Simulation summary

Compound & Space group & System & experiment & Functional & Remark & Result \\
\hline
KTe & No. 55 & under biaxial strain of -1.6% in the (001) plane & - & SOGGA11 & doubtful & average high-frequency dielectric constant 7.848; polarization-averaged long-wavelength refractive index 2.801 \\
Ga3Al4Sb7 & I-4m2 & - & - & r2SCAN & - & formation energy from the elements -0.25 eV atom⁻¹ \\
Mo$_{2}$AlTlO$_{8}$ & No. 164 & - & - & r2SCAN & - & average volume per atom 16.5 A^3/atom \\
SnTi$_{2}$ & No. 65 & - & SnTi2 (P63/mmc): volume = 17.81 Å³/atom (diffraction) & HSE06 & - & average volume per atom 18.1 A^3/atom \\